Fr₂CdSe₂ in Ibam, Hᵢ⁰ defect, 30-atom cell by v2-sregTM => theoretical widest band gap in the vicinity of the Fermi level 0.814 eV, theoretical HOMO-LUMO gap 0.814 eV
AuAgF6 in P312 by HSE12s => theoretical widest band gap in the vicinity of the Fermi level 3.122 eV, theoretical HOMO-LUMO gap 3.122 eV
hexagonal lanthanum(III) bromide, V_{La}⁰ defect, 24-atom cell by HSE12s => theoretical widest band gap in the vicinity of the Fermi level 3.986 eV, theoretical HOMO-LUMO gap 0.084 eV, total magnetic moment per cell 3 μB, largest local magnetic moment (spin contribution) 0.404 μB; vs measured: undoped LaBr3 (P63/m): band gap = 5.9 eV
rhombohedral BiAlO3 in R3c, V substituting for Al, 12.5% V by HSE06 (remark: doubtful) => theoretical widest band gap in the vicinity of the Fermi level 2.857 eV
glaserite-type Rb₃NaRu₂O₈ by AM05 => theoretical widest band gap in the vicinity of the Fermi level 0.403 eV, theoretical HOMO-LUMO gap 0.403 eV
Lu₃Al₅O₁₂ (lutetium aluminum garnet) in Ia3̄d, Ti_{Lu} defect, 1 in 12 by DD-RSH-CAM => theoretical widest band gap in the vicinity of the Fermi level 6.459 eV, theoretical HOMO-LUMO gap 6.459 eV, total magnetic moment per cell 1 μB, largest local magnetic moment (spin contribution) 0.854 μB; vs measured: undoped Lu3Al5O12 (garnet, Ia-3d): band gap = 7.0 eV
Zn₃AsBr₂I in Pm, V_{Zn}⁰ defect (next to 1 As and 3 Br), 28-atom cell by CAM-B3LYP (remark: doubtful: the moment doesn't fit the electron count, so bands are partly filled on this k-mesh) => theoretical widest band gap in the vicinity of the Fermi level 2.501 eV, theoretical HOMO-LUMO gap 0.000 eV, total magnetic moment per cell 1.25 μB, largest local magnetic moment (spin contribution) 0.444 μB
CdZn₆S₇ in R3m, Hᵢ⁰ defect, 42-atom cell by HSE06 => theoretical widest band gap in the vicinity of the Fermi level 2.379 eV, theoretical HOMO-LUMO gap 0.000 eV
powellite (calcium molybdenum oxide), Lu_{Mo} defect, 1 in 8 by PBEsol => theoretical widest band gap in the vicinity of the Fermi level 2.574 eV, theoretical HOMO-LUMO gap 0.346 eV; vs measured: undoped CaMoO4 (tetragonal scheelite, I41/a): band gap = 3.79 eV (powder, UV-vis diffuse reflectance)
Nb₂AgF₁₂, Br_{F} defect (site 3 of 6) in a sheet, 1 in 24 by r2SCAN+D3(BJ)-ATM => theoretical widest band gap in the vicinity of the Fermi level 3.237 eV, theoretical HOMO-LUMO gap 0.670 eV
GeS₂O₈ in C2/m by DD-r2SCANH => theoretical widest band gap in the vicinity of the Fermi level 8.405 eV, theoretical HOMO-LUMO gap 8.405 eV
chalcopyrite MgSnSb₂, In_{Mg} defect, 1 in 10 by HSE06 => theoretical widest band gap in the vicinity of the Fermi level 0.788 eV, theoretical HOMO-LUMO gap 0.000 eV